First-principles data

TlCuSe2 (I-42d); r²SCAN; mean atomic volume 25.7 Å³/atom [measured: volume = 24.81 Å³/atom (diffraction)]
GaCrSe3 (C2/m); GGA-PBE; mean atomic volume 22.3 Å³/atom [measured: GaCrSe3 (Pnma): volume = 23.41 Å³/atom (diffraction)]
Ba2Mn3As4 (Amm2); r²SCAN; mean atomic volume 24.6 Å³/atom
LiTaTeO6 (R3); r²SCAN; mean atomic volume 11.3 Å³/atom
Sr3In2As4 (Pnnm); r²SCAN+rVV10; mean atomic volume 28.5 Å³/atom
AgLu2CuTe4 (R3m); HSE; mean atomic volume 30.0 Å³/atom
RuOF3 (Cc); r²SCAN; mean atomic volume 12.2 Å³/atom
K2PdI2Br4 (Imm2); r²SCAN; mean atomic volume 33.7 Å³/atom
SrBiO2Cl (Cmmm); r²SCAN; mean atomic volume 20.5 Å³/atom
KMnBr2Cl2 (R3); GGA-PBE; mean atomic volume 35.4 Å³/atom
potassium tin iodide KSnI3 (P4/mbm); r²SCAN+rVV10; mean atomic volume 44.0 Å³/atom
rubidium titanium telluride Rb2TiTe3 (Cmcm); GGA-PBE; mean atomic volume 41.0 Å³/atom
copper rhodium oxide CuRh2O6 (Pnnm); r²SCAN; mean atomic volume 10.1 Å³/atom
EuMnSbF (P4/nmm); r²SCAN; mean atomic volume 21.4 Å³/atom [measured: volume = 21.93 Å³/atom (293 K, diffraction)]
lithium barium fluoride Li2BaF4 (P4/nbm); r²SCAN; mean atomic volume 14.6 Å³/atom
RbPtHg3 (P63/mmc); r²SCAN+rVV10; mean atomic volume 25.9 Å³/atom